Calculated properties

Calculations on SmNi4In [F-43m] with DFT-r2SCAN (remark: 4f moments left out) yield a net magnetic moment of 0.00 μB per atom.

Calculations on LiYBe2O4 [I-4] with DFT-r2SCAN yield a formation energy of -2.96 eV per atom.

Calculations on TlNiCl3 [R-3m] with r2SCAN+rVV10 yield a density of 5.41 g/cm³, an energy above competing phases of 6 meV/atom and a cohesive energy of 3.41 eV/atom.

With DFT-r2SCAN, we obtain for AlVF6 [R-3] a density of 3.44 g/cm³, an energy above competing phases of 10 meV/atom and a cohesive energy of 5.26 eV/atom.

With DFT-r2SCAN, we obtain for hexagonal Gd2O2S [P-3m1] a formation energy of -3.42 eV per atom. Experiment gives Gd2O2S (P-3m1) a formation enthalpy of -1744 kJ/mol, or -3.615 eV/atom (powder, average of compiled experimental values).

Calculations on SrFe2O4 [P21/c] with r2SCAN+U yield a volume of 14.4 Å³ per atom. In the lab, SrFe2O4 (P21/c) shows a volume of 14.32 Å³/atom (diffraction).

Calculations on NaCrSi2O6 [C2/c] with r2SCAN+U (remark: the magnetic order is undecided) yield a net magnetic moment of 0.30 μB per atom.

Calculations on HoIBr2 [C2/m] with r2SCAN+rVV10 (remark: 4f moments left out) yield a net magnetic moment of 0.00 μB per atom.

Calculations on PaSe2Cl [Cmcm] with optB86b-vdW yield a density of 6.93 g/cm³.

Calculations on Tm6FeBi2 [P-62m] with DFT-r2SCAN yield a formation energy of -0.50 eV per atom.

With DFT-r2SCAN, we obtain for Cu3Au3Ge [R-3m] a shear modulus of 32 GPa and a Young's modulus of 88 GPa.

With DFT-r2SCAN, we obtain for KWSbO6 [P-1] a net magnetic moment of 0.00 μB per atom.

With HSEsol, we obtain for Ba2SrTeO6 [R-3] a volume of 15.4 Å³ per atom.

Calculations on Ba3Lu2O6 [R-3c] with DFT-r2SCAN yield a density of 7.49 g/cm³, an energy above competing phases of 12 meV/atom and a cohesive energy of 6.17 eV/atom.

Calculations on CuAcOS [P4/nmm] with DFT-HSE06 yield a calculated band gap of 2.82 eV.

Calculations on pyrite-type OsS2 with DFT-r2SCAN yield a density of 9.42 g/cm³, an energy above competing phases of -496 meV/atom and a cohesive energy of 5.17 eV/atom. As measured, OsS2 (Pa-3) has a density of 9.47 g/cm³ (cubic) and a cohesive energy of 5.19 eV per atom.

Calculations on GdGaAl [P63/mmc] with DFT-r2SCAN yield a bulk modulus of 72 GPa.

Calculations on EuBO3 [P21] with DFT-r2SCAN yield a volume of 11.1 Å³ per atom. In experiments on EuBO3 (P-1), the volume is 11.64 Å³/atom (diffraction).

Calculations on CaHfO3 [Pnma] with DFT-HSE06 yield a calculated band gap of 5.49 eV.

Calculations on RbK2CrO4 [I-42m] with r2SCAN+U yield a density of 3.08 g/cm³.

With DFT-r2SCAN, we obtain for Rb2AgNbS4 [I-4] a formation energy of -1.14 eV per atom.

With r2SCAN+U, we obtain for SrMnO2 [Pmmn] a net magnetic moment of 0.00 μB per atom.

With DFT-r2SCAN, we obtain for TiNiSi [P-62m] a volume of 12.9 Å³ per atom. Experiment gives TiNiSi (Pnma) a volume of 13.19 Å³/atom (diffraction).

Calculations on LiVO2F2 [I41md] with DFT-HSE06 yield a calculated band gap of 2.91 eV.